Computed values

CdZn5S6 (P3m1), neutral S vacancy (site 2 of 6), 48-atom cell, from the pure elements | PET-OMat-S+D3(BJ) (machine-learned potential) | E_f 3.91 eV
orthorhombic MgSiN2 (Pna21), O substituting for N (site 1 of 2), 1 in 16 | GGA-PBEsol | substitution energy 0.37 eV
silicon-II, (001)-oriented surface, 12.4 Å thick layer | RPBE | surface formation energy 0.80 J m-2 [experiment: Si (Fd-3m): surface energy 1.24 J/m² (single crystal, solid-vapour)]
ReSSe (R3m), 2D form, 2 layers thick | DFT-LDA | theoretical Eg 0.00 eV [experiment: bulk ReSSe (alloy, P-1): optical gap 1.39 eV (exciton peak in optical absorption)]